Computed values

Q: What does r²SCAN give for Sc5In3N8 (Pmm2) (+1.6% uniaxial strain along [010])?
A: The effective mass of electrons is 0.37 m_e.

Q: What does TPSS give for B2NP (P3m1, No. 156)?
A: The effective mass of electrons is 0.41 m_e.

Task: estimate the GGA-PBEsol result for Ge3Si11 (Imm2, No. 44) ([100] axis strained uniaxially by -1.5%) (remark: doubtful: the gap is so narrow that the bands may be inverted).
Answer: effective mass of electrons 0.27 m_e

Q: What does GGA-PBE give for Lu2ScAlO6 (lutetium scandium aluminum oxide) (P4/mmm, No. 123)?
A: The effective mass of electrons is 0.47 m_e.

Task: estimate the r²SCAN result for delafossite copper tantalum nitride ([1-100] axis strained uniaxially by -3%) (remark: doubtful).
Answer: effective mass of electrons 0.32 m_e

Task: estimate the r²SCAN result for Sc3AlN4 (scandium aluminum nitride) (R-3m, No. 166).
Answer: effective mass of electrons 0.31 m_e

Task: estimate the GGA-PBE result for Sr4ZrTi3O12 (Pmmm).
Answer: effective mass of electrons 0.61 m_e

Q: What does GGA-PBE give for β-GaAlO3 (C2/m)?
A: The effective mass of electrons is 0.31 m_e.

Task: estimate the r²SCAN result for CaMnO2 (calcium manganese oxide) (I41/amd, No. 141).
Answer: effective mass of electrons 0.95 m_e

Q: What does GGA-PBE give for BiSbTe3 (Cc, No. 9) (remark: doubtful: the gap is so narrow that the bands may be inverted)?
A: The effective mass of electrons is 0.32 m_e.

Task: estimate the GGA-PBE result for PbWO5 (lead tungsten oxide) (Pc, No. 7) (cell parameters taken from SnWO5).
Answer: effective mass of electrons 0.49 m_e

Task: estimate the GGA-PBEsol result for Cs3ZnBr5 (cesium zinc bromide) (I4/mcm, No. 140).
Answer: effective mass of electrons 0.37 m_e

Task: estimate the optB88-vdW result for TiGaCl6 (titanium gallium chloride) (R3, No. 146) (remark: doubtful).
Answer: effective mass of electrons 5.10 m_e

Task: estimate the GGA-PBE result for a two-dimensional (2D) nanosheet of Bi2Sb2SeS2Te3.
Answer: effective mass of electrons 0.11 m_e

Q: What does r²SCAN give for LiNiGaCl6 (lithium nickel gallium chloride) (P-31c, No. 163) (remark: not the ground state)?
A: The effective mass of electrons is 1.60 m_e.

Task: estimate the GGA-PBE result for rhombohedral barium titanium oxide (R3m, No. 160).
Answer: effective mass of electrons 1.46 m_e
Experiment gives BaTiO3 (P4mm) an electron mass of 6.5 m_e (n-type).

Q: What does GGA-PBEsol give for a two-dimensional (2D) nanosheet of WSSe?
A: The effective mass of electrons is 0.47 m_e.

Q: What does r²SCAN give for Sr2HfTiO6 (strontium hafnium titanium oxide) (Pmm2, No. 25)?
A: The effective mass of electrons is 1.34 m_e.

Task: estimate the GGA-PBEsol result for cubic LaAlO3 (Pm-3m).
Answer: effective mass of electrons 0.52 m_e

Task: estimate the PBEsol+D3(BJ) result for ZnCdSSe (P3m1, No. 156) (+0.75% equibiaxial strain in (0001)).
Answer: effective mass of electrons 0.10 m_e

Task: estimate the optB88-vdW result for ZrCl4 (P2/c) (remark: doubtful).
Answer: effective mass of electrons 2.82 m_e

Task: estimate the GGA-PBE result for strontium titanium oxide (SrTiO3) (Pm-3m, No. 221) (cell parameters taken from SrHfO3) (remark: doubtful).
Answer: effective mass of electrons 0.68 m_e
As measured, SrTiO3 (Pm-3m) has an electron mass of 1.8 mₑ (roughly, a density-of-states mass, at light doping, below 9 K, from the electronic specific heat, on Nb-doped single crystals).

Q: What does r²SCAN give for Zn2SSe (P3m1) (-2.4% biaxial strain in the (0001) plane)?
A: The effective mass of electrons is 0.17 m_e.

Task: estimate the GGA-PBEsol result for Ga5AlP6 (gallium aluminum phosphide) (P31m, No. 157) (remark: doubtful).
Answer: effective mass of electrons 0.29 m_e

Task: estimate the WC result for titanium orthosilicate (TiSiO4) (F-43m, No. 216) (at p = 4 GPa).
Answer: effective mass of electrons 3.38 m_e

Task: estimate the rev-vdW-DF2 result for Ge3Cl8 (P21/c) (+0.8% uniaxial strain along [010]) (remark: doubtful).
Answer: effective mass of electrons 1.45 m_e

Q: What does DFT-LDA give for In3Ga2P5 (I-4m2) (-1.2% uniaxial strain along [100])?
A: The effective mass of electrons is 0.08 m_e.

Task: estimate the r²SCAN result for manganese monosulfide (MnS) (Cmc21, No. 36) ([100] axis strained uniaxially by +1.5%) (remark: doubtful).
Answer: effective mass of electrons 1.21 m_e

Task: estimate the GGA-PBEsol result for ZrHfSrBaO6 (R-3m, No. 166).
Answer: effective mass of electrons 0.47 m_e

Task: estimate the MS2 result for silicon carbide (SiC) (P63mc, No. 186).
Answer: effective mass of electrons 0.41 m_e
In the lab, SiC (alpha, wurtzite, P63mc) shows an electron mass of 0.6 m_e (300 K).

Task: estimate the GGA-PBEsol result for Rb2LiVS4 (rubidium lithium vanadium sulfide) (Fddd, No. 70).
Answer: effective mass of electrons 1.57 m_e

Task: estimate the r²SCAN result for scandium aluminate (ScAlO3) (R3m, No. 160).
Answer: effective mass of electrons 2.26 m_e